r²SCAN gives La3Ni2Ge2 (Immm) a formation energy from the elements of -0.69 eV per atom.
r²SCAN+rVV10 predicts that O2 Sc1 (C2/m) has a formation energy from the elements of -3.22 eV per atom.
r²SCAN gives S2 Y1 (C2/m) a formation energy from the elements of -2.00 eV per atom.
r²SCAN+U gives Li4 Nb2 Ni3 O16 Ti3 (Cm) a formation energy from the elements of -2.58 eV per atom.
HSE06 predicts that Fe8 O9 (P1) has a formation energy from the elements of -1.56 eV per atom.
r²SCAN gives Ti4AlBi2 (I4/mcm) a formation energy from the elements of -0.33 eV per atom.
r²SCAN predicts that N1 Ti4 (C2/m) has a formation energy from the elements of -0.86 eV per atom.
r²SCAN gives Sc3 Te2 (Pnma) a formation energy from the elements of -1.09 eV per atom.
r²SCAN gives MnIr (P-6m2) a formation energy from the elements of -0.36 eV per atom.
r²SCAN+rVV10 gives Ga4SnSb2Se (I-42m) a formation energy from the elements of -0.23 eV per atom.
r²SCAN gives Ca1 Ga2 N4 Sn1 (I-42m) a formation energy from the elements of -0.46 eV per atom.
r²SCAN gives Ge1 K2 O1 S2 (P2_1/c) a formation energy from the elements of -1.42 eV per atom.
r²SCAN predicts that O'3-NaNiO2 (C2/m) has a formation energy from the elements of -1.42 eV per atom.
r²SCAN0 gives Mg2 Si1 (Fm-3m) a formation energy from the elements of -0.22 eV per atom. In experiments on it, the formation enthalpy is -67 kJ/mol.
r²SCAN+U predicts that Fe1 O4 V1 (I4_1md) has a formation energy from the elements of -1.98 eV per atom. Experimentally, Fe1 O4 V1 (P-1) has a formation enthalpy of -277.72 kcal/mol (298 K).
r²SCAN+rVV10 predicts that Br3 Mg1 Rb1 (P6_3/mmc) has a formation energy from the elements of -1.85 eV per atom.
r²SCAN gives HfVSi (I4/mmm) a formation energy from the elements of -0.77 eV per atom.
r²SCAN+U predicts that As1 Bi1 Mn1 O5 (P-1) has a formation energy from the elements of -1.69 eV per atom.
revTPSS predicts that Mn5Ge (Cmmm) has a formation energy from the elements of -0.14 eV per atom.
r²SCAN gives Sc6As5Te (C2/m) a formation energy from the elements of -1.57 eV per atom.
r²SCAN+D4 predicts that I6 V1 Zr1 (P-31m) has a formation energy from the elements of -1.01 eV per atom.
r²SCAN+rVV10 predicts that S1 Si1 Te1 (P2_1/c) has a formation energy from the elements of -0.39 eV per atom.
r²SCAN predicts that K4Mg3H10 (I4/mmm) has a formation energy from the elements of -0.36 eV per atom.
r²SCANh predicts that Cl2 Li1 O4 Sb3 (Amm2) has a formation energy from the elements of -1.47 eV per atom.